Calculated properties

La4AgS7 in C2/m, +1.2% biaxial strain in the (010) plane; GGA-PBEsol; energy relative to the unstrained structure 2.138 meV per atom; direction-averaged in-plane stress σip (positive for tension) 1.225 GPa
Hf5N4 in #87, -1.2% (110) biaxial strain; GGA-PBEsol (remark: doubtful: the k-mesh, or the interpolation on it, may be too coarse); DOS near EF (about ±0.2 eV) 0.435 states/eV per atom
Ga2TeSe in #186; SOGGA11-X; calculated minimum direct band gap 2.836 eV [experiment: GaTe0.5Se0.5 (alloy, monoclinic, C2/m): band gap = 1.8 eV (nanostructure, photoluminescence)]
Al10Ga2AsP7Sb4 in #8; r²SCAN; a-axis lattice constant 40.60 Å; lattice constant b 4.041 Å; unit-cell parameter c 6.967 Å; theoretical density 3.504 g cm⁻³; ⟨dNN⟩ 2.438 Å; ∠(a, c) of the conventional cell 99.86 deg
Bi2SbAsS6Se2 in #1; TASK; directionally averaged hole effective mass (harmonic mean) 1.616 mₑ
Bi2AsSe2 in #12, under 2 GPa pressure; SCAN+rVV10; cell volume per atom 26.4 A^3/atom
ReCo2Si in Fm-3m, on the lattice of MnCo2Si; LDA; magnetic moment 0.04 μ_B/atom
Ba2Cu4Sn3Bi in P-4m2, -1% biaxial strain in the (100) plane; PET-MAD-S 1.6 (machine-learned potential); energy relative to the unstrained structure 1.520 meV per atom; direction-averaged in-plane stress σip (positive for tension) -1.028 GPa
IrSnSr2O6 in #12; r2SCAN+D3(BJ); enthalpy of formation -2.15 eV atom⁻¹
Pt3VSe4Te4 in #156, ↑↓↑↓ spin stacking of (0001) planes; rVV10; cell volume per atom 24.2 A^3/atom
NiPt4CrP in #123; PET-OMat-S (machine-learned potential); modulus of rigidity (Hill average) 68.88 GPa; VRH-averaged elastic modulus E 184.2 GPa; C11 269.5 GPa; C12 173.2 GPa; C13 134.8 GPa; C33 272.7 GPa
Mo3Nb5 in #123; LDA; DOS near EF (about ±0.2 eV) 0.823 states/eV per atom